Calculated properties

| Crystal | Space group | System | Theory | Remark | Volume per atom [Å3/atom] | lab value |
|---|---|---|---|---|---|---|
| rock-salt sodium bromide | - | +2% strain applied along the [001] axis | DFT-r2SCAN | - | 26.4 | unstrained NaBr (Fm-3m): volume 26.65 Å³/atom (305 K, diffraction) |
| B2 IrAl | - | - | LAK | - | 13.5 | - |
| marcasite ferrous disulfide | - | - | PET-OMAD-S (machine-learned potential) | - | 13.0 | volume 13.61 Å³/atom (diffraction) |
| zirconium disilicide | Cmcm, #63 | - | DFT-PBEsol | - | 16.3 | volume 16.79 Å³/atom (diffraction) |
| rock-salt tantalum(IV) carbide | - | at 6 GPa | DFT-PBEsol | - | 10.8 | TaC (Fm-3m) at ambient pressure: volume 11.04 Å³/atom (diffraction) |
| Os2RuTi3 | P-3m1, #164 | - | TPSS | - | 14.5 | - |
| rock-salt scandium monophosphide | - | at 4 GPa | DFT-r2SCAN | - | 18.1 | ScP (Fm-3m) at ambient pressure: volume 18.74 Å³/atom (diffraction) |
| W2Zr | Fd-3m, #227 | - | DFT-PBEsol | - | 18.1 | volume 18.36 Å³/atom (diffraction) |
| B3 zinc monoxide | - | +1.2% strain applied along the [110] axis | MACE-MPA-0 (machine-learned potential) | - | 12.5 | unstrained ZnO (P63mc): volume 11.90 Å³/atom (293 K, diffraction) |
| palladium | Fm-3m, #225 | - | DFT (LDA) | - | 14.2 | volume 14.71 Å³/atom (diffraction) |
| Ti | P6/mmm | +0.5% uniaxial strain along [1-100] | EAM (force field) | - | 18.1 | unstrained Ti (P63/mmc): volume 17.66 Å³/atom (diffraction) |
| L12 Ir3Ta | Pm-3m, #221 | - | DFT-PBEsol | - | 14.7 | volume 14.67 Å³/atom (diffraction) |
| Al3Pt2 | P-3m1, #164 | +1% strain applied along the [0001] axis | DFT-PBEsol | - | 15.9 | - |
| AlBP2 | P-4m2 | - | PET-OMat-S (machine-learned potential) | - | 16.0 | - |
| Al2PSb | R3m, #160 | - | PET-OMAD-S (machine-learned potential) | - | 24.5 | - |
| rock-salt zirconium(IV) carbide | Fm-3m, #225 | - | DFT-PBE | - | 13.0 | volume 12.98 Å³/atom (298 K, diffraction) |
| ZnLiF3 | Pm-3m, #221 | - | DFT-PBEsol | - | 12.5 | - |
| sodium yttrium sulfide | R-3m, #166 | at 1 GPa | SCAN | - | 22.0 | NaYS2 (R-3m) at ambient pressure: volume 22.49 Å³/atom (302 K, diffraction) |
| Hf2Pd | I4/mmm | - | DFT-PBE | - | 19.6 | volume 19.48 Å³/atom (diffraction) |
| CuAl | Pmmn | - | MACE-MPA-0 (machine-learned potential) | - | 13.6 | CuAl (C2/m): volume 14.03 Å³/atom (diffraction) |
| ruthenia | P42/mnm, #136 | - | DFT-PBEsol | - | 10.3 | volume 10.46 Å³/atom (diffraction) |
| zinc-blende aluminum monophosphide | - | - | PBE+D4 | - | 20.2 | - |
| AlBNAs | R3m, #160 | -2% strain applied along the [0001] axis | SCAN | - | 12.1 | - |
| zinc germanium dinitride | R-3m, #166 | ε_biax = -0.5% in the (0001) plane | PBE+U | - | 9.6 | unstrained ZnGeN2 (Pna21): volume 11.40 Å³/atom (diffraction) |
| NbTi3N4 | P4/mmm, #123 | - | DFT-PBEsol | - | 9.6 | - |
| MoTa | P4/nmm, #129 | - | DFT-PBEsol | - | 16.4 | - |
| rock-salt calcium monotelluride | - | at 0.5 GPa | DFT (LDA) | - | 29.9 | CaTe (Fm-3m) at ambient pressure: volume 31.93 Å³/atom (diffraction) |
| Ag2BC2 | I4/mmm, #139 | - | vdW-DF-C09 | - | 12.3 | - |
| AlNiIrTa | P4mm, #99 | - | SevenNet-0 (machine-learned potential) | doubtful: it relaxed to a cell whose proportions differ from the given one's by over 8% | 14.1 | - |
| cubic tripotassium antimonide | - | - | DFT-PBEsol | - | 37.0 | volume 38.29 Å³/atom (diffraction) |
| Ti2CGe MAX phase | P63/mmc, #194 | - | DFT-r2SCAN | - | 13.3 | - |
| MoNbCN | P3m1, #156 | - | revPBE | - | 10.9 | - |